Calculated properties

trigonal Hf2Sn3S6Se4 (space group #156); SCAN+rVV10; orientationally averaged effective hole mass (harmonic average): 0.334 m_e
monoclinic Ba2CoHgO4 (space group #10); DFT (PBEsol); bulk modulus: 52 GPa
PSeCl (space group P21/m), on the lattice of AsSeCl; rev-vdW-DF2; optical absorption threshold at 10 per micron: 1.932 eV; reflectance R at λ = 589 nm: 39.15 %; real part of the complex refractive index at 589 nm: 4.186; extinction coefficient at 589 nm: 0.789; real part of the complex refractive index at 193 nm: 1.034; extinction coefficient at 193 nm: 1.606
hexagonal SrCuSn (space group #194); PET-OMAD-S (machine-learned potential) (remark: without LO-TO splitting); highest Γ-point phonon frequency: 193 cm^-1
monoclinic C20H28F2O4 (space group #14); r2SCAN+D3(BJ); εs: 2.7
orthorhombic PtAgCuAl (space group #47); r2SCAN meta-GGA; electronic density of states near the Fermi level (within about 0.2 eV): 0.350 states/eV per atom; average band velocity magnitude at EF: 7.557 10⁵ m/s
Heusler FeCo2Ga, biaxial ε∥ = +0.8%, (001) plane; mBEEF; net spin moment: 1.26 Bohr magnetons per atom [experiment: unstrained FeCo2Ga (Fm-3m): saturation moment per atom = 1.29 μB (at 4.2 or 5 K)]
hexagonal FeHg2Al3Ga3 (space group #189); MACE-MPA-0 (machine-learned potential); min. optical phonon freq. at Γ (imag. as negative): 38.56 cm^-1
rhombohedral MgCd6S7 (space group #160), biaxial ε∥ = -0.75%, (0001) plane; HSE06 hybrid DFT; calculated bandgap energy: 2.34 eV
rhombohedral Sn4GeS4Se (space group #160); r2SCAN meta-GGA; formation enthalpy: -0.35 eV atom⁻¹
trigonal AlB2NSb2 (space group #156); DFT-LDA (remark: without LO-TO splitting); highest Γ-point phonon frequency: 843 cm^-1
orthorhombic Li2ZnGeS4 (space group #31); SCAN (remark: doubtful: it includes the strain energy of another functional's geometry); formation enthalpy: -1.05 eV atom⁻¹
C14H4Te12 (space group P21); r2SCAN+D3(BJ); calculated bandgap energy: 0.72 eV
SiSe2 (space group P-3m1); r2SCAN+D3(BJ); volume: 21.4 A^3/atom [experiment: SiSe2 (Ibam): volume = 28.28 Å³/atom (diffraction)]
tetragonal YGaPbSi (space group #123); DFT-LDA; electronic density of states near the Fermi level (within about 0.2 eV): 0.478 states/eV per atom
AgPbOBr (space group P4/nmm); mTASK; calculated min. direct gap: 1.331 eV
orthorhombic NaCuSe (space group #67), biaxial ε∥ = -2%, (001) plane; DD-r2SCANH; calculated bandgap energy: 3.51 eV
monoclinic Sc3AsS (space group #11); DFT-LDA; electronic density of states near the Fermi level (within about 0.2 eV): 0.650 states/eV per atom
tetragonal PbTiO3 (space group #99), [110]–[001] shear strain: +1.5%; r2SCAN meta-GGA; calculated bandgap energy: 2.15 eV
tetragonal CuScS2 (space group #122); r2SCAN meta-GGA; volume: 20.9 A^3/atom [experiment: CuScS2 (P3m1): volume = 18.40 Å³/atom (diffraction)]
triclinic Sr2BiSbO2S3 (space group #2), P-1 ordered phase, 80% dissimilar pairs; HSE06 hybrid DFT; energy relative to the Cm ordering: -0.320 meV/atom
tetragonal Ta5CuAl4 (space group #123); r2SCAN meta-GGA; electronic density of states near the Fermi level (within about 0.2 eV): 0.494 states/eV per atom
orthorhombic InAlPAs (space group #31), lattice fixed to that of InGaPAs; r2SCAN meta-GGA; calculated bandgap energy: 1.76 eV
trigonal Cr4Zn2CN (space group #164); HSE06 hybrid DFT; volume: 10.7 A^3/atom